We ran SevenNet-l3i5 (machine-learned potential) on Sr₂MnCoO₆ (space group P4/mmm) (-1% uniaxial strain along [110]) and found that its ΔE vs. the undeformed cell is -2.842 meV atom⁻¹ and its stress along the uniaxial loading direction (positive for tension) is 3.309 GPa.
When VHfCN (space group P4/mmm) (+2% biaxial strain in the (001) plane, other dimensions held) is calculated with MACE-MPA-0 (machine-learned potential), the ΔE vs. the undeformed cell is 15.30 meV atom⁻¹ and the average in-plane stress (σ_xx + σ_yy)/2 (tensile > 0) is 10.68 GPa.
We ran LDA on ZnMnSeTe (space group R3̄m) (no spin) and found that its DOS near E_F (about ±0.4 eV) is 1.233 states/eV per atom.
When CsRbBi₂F₈ (space group P2/m) is calculated with PBEsol, the calculated band gap is 4.58 eV.
When HfNbVMoO₈ (space group Pmmm) is calculated with HSE06, the magnetization M is 0.33 Bohr magnetons per atom.
When HfSiC2 (space group P63mc) is calculated with HSE06@PBE, the calculated smallest valence-to-conduction band gap at the same k-point is 1.916 eV.
We ran WC on Cu6SeS5 (space group P3m1) and found that its DOS near E_F (about ±0.4 eV) is 0.310 states/eV per atom.
We ran r2SCAN on tantalum (space group Im3̄m) and found that its volume is 18.1 Å^3/atom. As measured, it has a volume of 18.01 Å³/atom (diffraction).
When a 2D slab of manganese(II) iodide (on the lattice of MgI2) is calculated with PBEsol (remark: without LO-TO splitting), the highest-frequency Γ mode without LO–TO splitting is 184 cm⁻¹.
We ran WC on a 2D slab of NiBrI (remark: doubtful) and found that its VBM depth below vacuum is 5.00 eV.
We ran r2SCAN on NbW₂Mo₂ (space group Cm) (+1.2% biaxial strain in the (001) plane) and found that its DOS near E_F (about ±0.2 eV) is 0.437 states/eV per atom, its ΔE vs. the undeformed cell is 5.591 meV atom⁻¹ and its average in-plane stress (σ_xx + σ_yy)/2 (tensile > 0) is 4.790 GPa.
We ran HSE06@PBE on InAlS3 (space group R3c) and found that its calculated band gap is 2.32 eV.
We ran r2SCAN on wurtzite SiGe (space group P63mc) and found that its Hill-averaged shear modulus G_H is 63.51 GPa, its aggregate Young's modulus Y (VRH) is 152.9 GPa, its E − E(Cm) is 22.87 meV atom⁻¹, its Hill-averaged Poisson ratio is 0.204 and its empirically predicted hardness H_V is 9.590 GPa.
We ran PBEsol on HfZr₂TiO₈ (space group Pm) (-1.2% biaxial strain in the (001) plane) and found that its longest center-to-vertex distance in the Zr coordination polyhedron is 2.260 Å and its lattice strain Δd/d_0 of the (001) planes is 1.058 %.
When HfTi2IrSi4 (space group Pm) (-1.5% biaxial strain in the (001) plane) is calculated with LAK, the calculated band gap is 0.00 eV.
When PtNiSi₂ (space group Pmn2₁) (+0.5% uniaxial strain along [010]) is calculated with PBEsol, the a-axis lattice constant is 3.466 Å, the unit-cell parameter b is 5.386 Å, the lattice constant c is 5.770 Å, the volumetric mass density is 9.555 g/cm3, the average nearest-neighbor distance ⟨d_NN⟩ is 2.345 Å and the minimum first-shell distance around Pt is 2.345 Å.
When BaTaSbO6 (space group F-43m) is calculated with MACE-MPA-0+D3(BJ) (machine-learned potential), the v_L (polycrystal) is 6.793 km s⁻¹, the S-wave velocity of the polycrystalline material is 3.976 km s⁻¹ and the Θ_D (elastic) is 541.5 K.
We ran PBEsol on V₂FeAu (space group P4/mmm) (at 16 GPa) (remark: doubtful) and found that its lattice constant c is 5.329 Å, its average nearest-neighbor distance ⟨d_NN⟩ is 2.391 Å and its longest center-to-vertex distance in the Fe coordination polyhedron is 2.664 Å.
When CsCl-type CsAu (space group Pm-3m) is calculated with HSE06@PBE, the calculated smallest valence-to-conduction band gap at the same k-point is 1.978 eV.
When HfSnS₂Se₂ (space group Pm) is calculated with PET-OMAD-S+D3(BJ) (machine-learned potential), the enthalpy of formation is -0.94 eV/atom.
We ran PW91 on niobium phosphide (space group Fm3̄m) (remark: doubtful: it includes the strain energy of another functional's geometry) and found that its E − E(I41md) is 377.4 meV atom⁻¹.
We ran r2SCAN on ordered Hf₀.₅Zr₀.₅C (space group R3̄m) (+2.4% biaxial strain in the (11-20) plane) and found that its DOS near E_F (about ±0.2 eV) is 0.128 states/eV per atom.
When a sheet of TaSbBr (on the lattice of TaAsBr) is calculated with rVV10, the calculated band gap is 0.00 eV.
We ran PBEsol on BaVO2S (space group Pmm2) (+2.25% uniaxial strain along [010]) and found that its DOS near E_F (about ±0.2 eV) is 0.453 states/eV per atom, its electron spin polarization in an energy window around E_F is 78.82 % and its largest local spin magnetic moment μ_spin is 0.721 Bohr magnetons.